How well do first-principles methods describe NaEr(SO4)2 (P21/m)?

### Volume
| source | value | notes |
|---|---|---|
| r2SCAN meta-GGA | 12.49 Å³/atom | calculated |
| r2SCAN0 | 12.34 Å³/atom | calculated |
| lab | 12.70 Å³/atom | diffraction |